C6H6BrNO2 (P21/c): theory against experiment

Volume. Experiment gives 11.33 Å³/atom (293 K, diffraction). Calculations give 10.61 Å³/atom with r2SCAN+rVV10.